Simulation summary

TiVO₄ [Pmc2₁], +0.75% biaxial strain in the (001) plane by DFT (PBEsol) → volume 16.2 Å³/atom
Bi₂WO₆ [Aea2], -2% biaxial strain in the (100) plane by MACE-MPA-0 (machine-learned potential) → volume 14.2 Å³/atom; vs observed: unstrained Bi2WO6 (Pca21): volume = 13.53 Å³/atom (296 K, diffraction)
Pt₂Ni [Immm], spins alternating (110) planes by DFT (r2SCAN) → volume 14.0 Å³/atom
BaPbHgO₂Br₂ [Cm] by hybrid DFT (HSE06) → volume 25.6 Å³/atom
AgCuSe₆ [C2/m], +2% biaxial strain in the (100) plane by r2SCAN+rVV10 → volume 24.9 Å³/atom
B₅NPAs₃ [Imm2] by MACE-MPA-0 (machine-learned potential) → volume 11.9 Å³/atom
Y₂NbVO₈ [I4̄m2] by MACE-MPA-0 (machine-learned potential) → volume 14.5 Å³/atom
ZrNbMo₂Cr₄C₄ [I4mm], at 5 GPa by r2SCAN+SOC → volume 11.3 Å³/atom
WRu₈ [I4/mmm] by hybrid DFT (HSE06) → volume 13.6 Å³/atom
Ta₅C₃Sb₂ [R3̄m] by DFT (PBEsol) → volume 14.5 Å³/atom
Al₇AsSb₆ [I4̄m2] by hybrid DFT (HSE06) → volume 28.4 Å³/atom
ordered Mg₀.₁₂₅Cd₀.₅Zn₀.₃₇₅S [P3m1] by hybrid DFT (HSE06) → volume 23.0 Å³/atom
ordered CuZn₀.₅Cd₀.₅GaS₃ [P1], +1.2% biaxial strain in the (001) plane by DFT (r2SCAN) → volume 20.1 Å³/atom
OsCuO₃ [R3̄] by optPBE-vdW (remark: doubtful: it relaxed to a cell whose proportions differ from the given one's by over 8%) → volume 11.2 Å³/atom
Eu6Ir2N6O [R-3] by PBE+U → volume 17.8 Å³/atom
Hg3Be5S7Se [P3m1], +2.4% biaxial strain in the (10-10) plane by PET-MAD-S 1.6+D3(BJ) (machine-learned potential) → volume 18.8 Å³/atom
Sr₃MoO₆ [P2₁/c], at 6 GPa by DFT (PBEsol) → volume 13.8 Å³/atom
Ga6InN2As5 [Cm] by PET-OMat-S (machine-learned potential) → volume 20.4 Å³/atom
Co₂Ag₂Cu₃ [R3m], at 6 GPa by DFT (PBEsol) → volume 12.3 Å³/atom
Pd10CdGaAs2 [Pmmm], +0.5% biaxial strain in the (100) plane by DFT (PBEsol) → volume 15.5 Å³/atom
SO3 [Cmcm] by rev-vdW-DF2 → volume 18.0 Å³/atom; vs observed: SO3 (Pna21): volume = 14.34 Å³/atom (diffraction)
Mg₄LaIn₃ [P4/mmm] by r2SCAN+SOC → volume 26.3 Å³/atom
ordered Ge₀.₁₂₅Si₀.₈₇₅ [Cm], +1.6% biaxial strain in the (010) plane by Tersoff (force field) → volume 20.8 Å³/atom
Zr₂TaS₅Te [Cm], +1% biaxial strain in the (001) plane by r2SCAN+D3(BJ) → volume 23.6 Å³/atom